Within GFN1-xTB (tight binding), α-silicon nitride (+2.4% equibiaxial strain in (10-10)) is found to have an electron effective mass of 0.97 electron masses. When Si3N4 (amorphous) is measured, the electron mass is 0.5 m_e (film, approximate value).
ThAu2 (space group P6/mmm) (at 4.5 GPa) was studied in r2SCAN, where its volume equals 21.9 Å³ per atom. Measurements on ThAu2 (P6/mmm) at ambient pressure find a volume of 22.25 Å³/atom (diffraction).
trigonal ordered Cd<sub>0.25</sub>Hg<sub>0.25</sub>Zn<sub>0.5</sub>S (space group P3m1) was studied in LDA, where its lowest optical phonon at the zone centre (negative if imaginary) equals 29.79 cm⁻¹.
orthorhombic ordered Sn<sub>0.5</sub>Ge<sub>0.5</sub> (space group Pmm2) (-3% strain along the [010] axis, no transverse cell relaxation) was studied in SevenNet-l3i5 (machine-learned potential), where its energy relative to the unstrained cell equals 6.329 meV/atom and its uniaxial stress, positive in tension equals -2.369 GPa.